Calculated properties

cubic cobalt(II,III) oxide by PBE+D3 (remark: D3 may have made this false) -> formation energy from the elements -1.04 eV atom⁻¹ [experimental value: formation enthalpy -891 kJ/mol, or -1.319 eV/atom]
cesium copper iodide (CsCu2I3) (Cmcm) by GGA-PBE -> formation energy from the elements -0.63 eV atom⁻¹
gadolinium manganite (GdMnO3) (Pnma) by LAK -> formation energy from the elements -2.99 eV atom⁻¹
Ag7PbP3S12 (P21/c) by rev-vdW-DF2 -> formation energy from the elements -0.23 eV atom⁻¹
orthorhombic silver chromate by GGA-PBEsol -> formation energy from the elements -1.06 eV atom⁻¹ [experimental value: formation enthalpy -731.74 kJ/mol, or -1.0834 eV/atom (298 K)]
pentaniobium trisilicide (Nb5Si3) (I4/mcm) by r²SCAN-L -> formation energy from the elements -0.66 eV atom⁻¹ [experimental value: formation enthalpy -116 kcal/mol (298 K)]
KAsSe2 (Cc) by vdW-DF2 -> formation energy from the elements -0.68 eV atom⁻¹
Rb3Ti3O(PO4)3(P2O7) (Pca21) by B3LYP -> formation energy from the elements -2.74 eV atom⁻¹
molybdenum oxydichloride (MoOCl2) (C2/m) by r²SCAN0 -> formation energy from the elements -1.50 eV atom⁻¹ [experimental value: formation enthalpy -126 kcal/mol, or -1.37 eV/atom (298 K)]
SrO2 (I4/mmm) by HSE06+D3 -> formation energy from the elements -2.05 eV atom⁻¹ [experimental value: formation enthalpy -153.6 kcal/mol (298 K)]
bismuth telluroiodide (BiTeI) (P3m1) by HSE06+D3 -> formation energy from the elements -0.37 eV atom⁻¹ [experimental value: formation enthalpy -82.58 kJ/mol (298 K, EMF data of Aliev and Babanly 2008)]
B2 PdAl (Pm-3m) by OFR2 -> formation energy from the elements -0.86 eV atom⁻¹ [experimental value: PdAl (phase not stated): formation enthalpy -185 kJ/mol, or -0.958 eV/atom]
NaCl-type ytterbium telluride by GGA-PBEsol -> formation energy from the elements -1.55 eV atom⁻¹
half-Heusler TiPtSn (F-43m) by revPBE+D3 -> formation energy from the elements -0.75 eV atom⁻¹
TlAsSe2 (P21/c) by vdW-DF-cx -> formation energy from the elements -0.22 eV atom⁻¹
Ga2SnGeS6 (Fdd2) by r²SCANh -> formation energy from the elements -0.60 eV atom⁻¹
CaZn2N2 (P-3m1) by r²SCANh -> formation energy from the elements -0.55 eV atom⁻¹
gamma-CuBr (F-43m) by r²SCAN-L -> formation energy from the elements -0.28 eV atom⁻¹ [experimental value: formation enthalpy -104.6 kJ/mol, or -0.5421 eV/atom (298 K)]
monoclinic WO2 (P21/c) by BEEF-vdW, with its ensemble's spread -> formation energy from the elements -1.87 eV atom⁻¹ [experimental value: formation enthalpy -589.9 kJ/mol]
lead tantalum selenide (PbTaSe2) (P-6m2) by rev-vdW-DF2 -> formation energy from the elements -0.66 eV atom⁻¹
cotunnite-type barium hydride by r²SCAN -> formation energy from the elements -0.64 eV atom⁻¹ [experimental value: formation enthalpy -0.6174 eV/atom (298 K, standard enthalpy quoted from the National Bureau of Standards tables)]
kagome Fe3Sn2 by r²SCANh -> formation energy from the elements 0.07 eV atom⁻¹
α-Bi2O2(SeO3) by GGA-PBE -> formation energy from the elements -1.12 eV atom⁻¹ [experimental value: formation enthalpy -884.5 kJ/mol (polycrystal, 298.15 K, decomposition equilibrium)]
Ba4Cu3Ge20 (Pm-3n) by GGA-PBEsol -> formation energy from the elements -0.32 eV atom⁻¹